Computed values

Within PBE+D3(BJ), ZrSe2 (zirconium diselenide) [P-3m1] (at 2 GPa) is found to have an a of 3.686 Å, a lattice parameter c of 5.866 Å, a theoretical density of 5.994 g cm⁻³, an average nearest-neighbor distance of 2.667 Å and a Zr-site bond length averaged over the 6 nearest neighbours of 2.667 Å. Experimentally, ZrSe2 (CdI2 type, P-3m1) at ambient pressure has a = 3.774 Å. Experimentally, ZrSe2 (P-3m1) at ambient pressure has a density of 5.47 g/cm³. ordered AlP0.75As0.25 [Amm2] (-3.6% biaxial strain in the (001) plane) was studied in LDA, where its a equals 3.744 Å, its b-axis lattice constant equals 7.488 Å, its lattice parameter c equals 11.37 Å, its theoretical density equals 2.872 g cm⁻³, its average nearest-neighbor distance equals 2.340 Å and its smallest first-neighbour distance of arsenic equals 2.385 Å. La3Ni5SiO14 [P3] was studied in PBE+U, where its a equals 8.007 Å and its lattice parameter c equals 5.196 Å. Within PBE, MoP (molybdenum phosphide) [P-6m2] is found to have an a of 3.240 Å, a lattice parameter c of 3.193 Å, a theoretical density of 7.262 g cm⁻³, an average nearest-neighbor distance of 2.459 Å, a smallest first-neighbour distance of phosphorus of 2.459 Å and a maximum distance from P to its first-shell neighbors of 2.459 Å. Measurements on it find a = 3.23, c = 3.2 Å (WC type) and a density of 7.34 g/cm³ (hexagonal, 298 K). Within PBEsol, quartz (silica) [P3_121] (-2% biaxial strain in the (0001) plane) is found to have an a of 4.859 Å, a lattice parameter c of 5.473 Å, a theoretical density of 2.674 g cm⁻³, an average nearest-neighbor distance of 1.620 Å, a smallest first-neighbour distance of oxygen of 1.620 Å and a maximum distance from O to its first-shell neighbors of 1.625 Å. In the lab, unstrained SiO2 (α-quartz, P3221) shows a = 4.916, c = 5.405 Å. In the lab, unstrained SiO2 (β-quartz (low-temperature, trigonal), P3121) shows a density of 2.65 g/cm³ (298 K). Within PBEsol, PdAgCu2 [P4/mmm] is found to have an a of 3.934 Å, a lattice parameter c of 3.485 Å, a theoretical density of 10.51 g cm⁻³, an average nearest-neighbor distance of 2.628 Å, a smallest first-neighbour distance of copper of 2.628 Å and a maximum distance from Cu to its first-shell neighbors of 2.781 Å. Within PBEsol, ordered Al0.8Ga0.2N [R3m] (+0.8% biaxial strain in the (0001) plane) is found to have an a of 3.137 Å, a lattice parameter c of 38.00 Å, a theoretical density of 3.809 g cm⁻³, an average nearest-neighbor distance of 1.901 Å, a smallest first-neighbour distance of gallium of 1.934 Å and a maximum distance from Ga to its first-shell neighbors of 1.957 Å. Sr3Ru2O7 [I4/mmm] (-1.5% uniaxial strain along [110]) was studied in PBE, where its a equals 3.954 Å, its lattice parameter c equals 20.54 Å, its theoretical density equals 5.969 g cm⁻³, its average nearest-neighbor distance equals 2.133 Å, its smallest first-neighbour distance of strontium equals 2.464 Å and its maximum distance from Sr to its first-shell neighbors equals 2.835 Å. Experiment gives unstrained Sr3Ru2O7 (I4/mmm) a = 3.887, c = 20.732 Å (295 K, powder X-ray diffraction). Within PBE, TbFe6Sn4Ge2 [P6/mmm] is found to have an a of 5.300 Å and a lattice parameter c of 8.742 Å. ordered SnS0.5SeTe0.5 [P3m1] was studied in rVV10, where its a equals 3.936 Å, its lattice parameter c equals 12.59 Å, its theoretical density equals 5.458 g cm⁻³ and its average nearest-neighbor distance equals 2.815 Å. Co3Au3Sn2 [Amm2] (-3% uniaxial strain along [100]) was studied in PBEsol (remark: doubtful), where its a equals 3.956 Å, its b-axis lattice constant equals 5.672 Å and its lattice parameter c equals 11.60 Å. Fe4Ti2Mn2Ge7 [I4/mmm] was studied in PBE, where its a equals 13.03 Å and its lattice parameter c equals 4.997 Å. Within PBE+D3(BJ), W2S3Se [Cm] (-1.5% uniaxial strain along [010]) is found to have an a of 12.46 Å, a b-axis lattice constant of 3.140 Å, a lattice parameter c of 11.06 Å, a theoretical density of 8.425 g cm⁻³, an average nearest-neighbor distance of 2.422 Å and a smallest first-neighbour distance of selenium of 2.524 Å. Within PBEsol, 2H-aluminum phosphide (at 1 GPa) is found to have an a of 3.847 Å, a lattice parameter c of 6.316 Å, a theoretical density of 2.377 g cm⁻³, an average nearest-neighbor distance of 2.358 Å, a smallest first-neighbour distance of phosphorus of 2.358 Å and a maximum distance from P to its first-shell neighbors of 2.367 Å. Experimentally, AlP (cubic, F-43m) at ambient pressure has a density of 2.4 g/cm³ (300 K). Within PBE, Sr3CrN3 [P6_3/m] (+2% uniaxial strain along [0001]) is found to have an a of 7.767 Å, a lattice parameter c of 5.357 Å, a theoretical density of 4.235 g cm⁻³, an average nearest-neighbor distance of 2.148 Å, a smallest first-neighbour distance of nitrogen of 1.728 Å and a maximum distance from N to its first-shell neighbors of 1.728 Å. In the lab, unstrained Sr3CrN3 (P63/m) shows a = 7.724, c = 5.249 Å (single crystal, single-crystal X-ray diffraction). Ta5Nb [P2/m] (-2.4% uniaxial strain along [001]) was studied in PBEsol, where its a equals 2.859 Å, its b-axis lattice constant equals 4.685 Å, its lattice parameter c equals 7.854 Å, its theoretical density equals 15.75 g cm⁻³, its average nearest-neighbor distance equals 2.775 Å and its smallest first-neighbour distance of tantalum equals 2.774 Å.